| formula | symmetry | case | functional | remark | result | lab value |
|---|---|---|---|---|---|---|
| Ag2GaBO4 | I-4 | (100) surface, 9.7 Å film | HSE06 | - | theoretical bandgap 2.24 eV | - |
| (100) Ga2BAs2Sb surface | Imm2 | 9.7 Å thin film | PBEsol | - | EA 4.31 eV | - |
| Zr2TiS4Se2 | Cm | - | r2SCAN+D3(BJ) | - | direction-averaged hole mass mh (harmonic mean) 0.304 mₑ; Hill shear modulus 26.13 GPa; modulus of elasticity (Hill average) 63.71 GPa; polycrystalline Poisson's ratio ν (Hill average) 0.219 | - |
| BaP10 | Cmc21 | Sb incorporated on the P sublattice (site 6 of 8), substitution level 1/60 | r2SCAN | - | substitutional energy 0.88 eV | - |
| (010) Nb7Ta2 surface | C2/m | 9.3 Å thin film | HISS | doubtful | electronic DOS in a window of about ±0.2 eV centered on the Fermi energy 1.066 states/eV per atom | - |
| Pt2RuSc3 | P-3m1 | - | r2SCAN+SOC | - | electronic DOS in a window of about ±0.2 eV centered on the Fermi energy 0.582 states/eV per atom | - |
| GaAlP2 | R-3m | (11-20) surface, 3.8 Å film | PBEsol | doubtful: this method may have relaxed the cell to another structure than the given one | EA 4.78 eV | - |
| (010) Cr2Ag2SiS6 surface | C2/m | 10.2 Å thin film | PBEsol+DMFT | not the ground state | maximum long-time d-shell magnetic moment in the paramagnetic phase 3.165 Bohr magnetons; largest unscreened (instantaneous) d-shell local moment 3.379 Bohr magnetons | - |
| Ca2RaSb2 | P-3m1 | - | N12 | - | enthalpy of formation -0.79 eV atom⁻¹ | - |
| (110) Cu5ScY4 surface | P4/mmm | 7.2 Å thin film | HSE06 | - | workfunction 3.18 eV | - |
| ordered Ta0.75Nb0.25Sn2 | P422 | - | PET-OMat-S (machine-learned potential) | - | K0 85 GPa | - |
| SnTi2O6 | P-31m | - | r2SCAN | - | a-axis lattice constant 5.012 Å; c-axis length 4.449 Å | - |
| tetraberyllium boride (Be4B) | P4/nmm | neutral B antisite on the Be site (11-fold site), B-rich limit, 40-atom supercell | PET-OMat-S (machine-learned potential) | - | defect formation enthalpy ΔHf 1.03 eV | - |
| C3N | Cmmm | - | r2SCAN+D3(BJ) | - | a-axis lattice constant 4.254 Å; cell parameter along the b axis 7.362 Å; c-axis length 6.398 Å | - |
| zinc silicate-II | - | - | HSE06 | - | a-axis lattice constant 7.047 Å; c-axis length 6.482 Å | a = 7.007, c = 6.464 Å (diffraction structure refinement) |
| (11-20) Cu2BaSe2 surface | P-3m1 | 10.4 Å thin film | r2SCAN | - | EA 2.18 eV | - |
| TiHf2S4Se2 | C2/m | - | SevenNet-0+D3(BJ) (machine-learned potential) | - | enthalpy of formation -1.50 eV atom⁻¹ | - |
| Y4Ir3Cu | P4/mmm | - | BEEF-vdW | - | volume 20.7 A^3/atom | - |
| Al2Au8Mg | P-1 | neutral Au monovacancy (13-fold site), 33-site supercell | r2SCAN | - | average displacement of first-nearest-neighbor atoms away from the defect site -0.061 Å; greatest distance moved by any host atom 0.245 Å | - |
| tetragonal germanium disulfide | I-42d | neutral interstitial Xe, Ge-rich limit, 30-atom supercell | PET-OMat-S (machine-learned potential) | - | defect formation enthalpy ΔHf 2.80 eV | - |
| VNbO5 | P21/m | - | r2SCAN+D3(BJ) | doubtful | CBM effective mass 1.23 mₑ | - |
| NiPo | P63/mmc | (10-10) surface, 7.2 Å film | LDA | - | workfunction 4.32 eV | - |
| PtV3S7Te | R3m | - | r2SCAN | - | theoretical density 4.963 g/cm3; mean nearest-neighbor separation 2.366 Å; a-axis lattice constant 6.990 Å; c-axis length 16.60 Å; mean separation ⟨d⟩ between vanadium and its 6 closest neighbors 2.439 Å | - |
| PdPtFe2Si2 | P4mm | - | WC | - | electronic DOS in a window of about ±0.4 eV centered on the Fermi energy 0.674 states/eV per atom; DOS spin polarization near EF -65.91 %; maximum site-projected spin moment 1.836 Bohr magnetons | - |
| (100) Al3V5 surface | I-4m2 | 3.7 Å thin film | HSEsol | - | workfunction 4.13 eV | - |
| Ti5Se4 | I4/m | Nb incorporated on the Ti sublattice (7-fold site), substitution level 1/15 | PET-OMAD-S (machine-learned potential) | - | substitutional energy 0.67 eV | - |
| Ti3Fe8Al | P3m1 | neutral Al-on-Fe antisite (site 2 of 4), 36-atom cell | PBEsol | doubtful | electronic DOS in a window of about ±0.4 eV centered on the Fermi energy 1.097 states/eV per atom; DOS spin polarization near EF -2.77 %; total magnetic moment per cell 18.24 Bohr magnetons; maximum site-projected spin moment 1.230 Bohr magnetons | - |
| (110) ZnNi2V surface | P4/mmm | 9.0 Å thin film | r2SCAN+rVV10 | - | workfunction 4.64 eV | - |
| half-Heusler BiNiSc | - | Pb incorporated on the Bi sublattice, substitution level 1/8 | r2SCAN | - | a-axis lattice constant 6.211 Å; ⟨dNN⟩ (dopant site, 4-fold coordination) 2.699 Å; lattice volume change on a per-atom basis 0.076 % | - |
| γ2-Al8Mn5 | - | Ag incorporated on the Mn sublattice (next to 6 Al and 6 Mn), substitution level 1/10 | HSE06 | doubtful | total magnetic moment per cell 30.39 Bohr magnetons | - |
| rhombohedral NiLaO3 | - | Ru incorporated on the Ni sublattice, with 25% ruthenium | r2SCAN | - | a-axis lattice constant 5.529 Å; c-axis length 13.52 Å; ⟨dNN⟩ (dopant site, 6-fold coordination) 1.952 Å; lattice volume change on a per-atom basis 5.686 % | - |
| (100) NiPt4Fe4 surface | I4/mmm | 4.0 Å thin film | PBEsol | - | total magnetic moment per atom 1.62 μ_B/atom | - |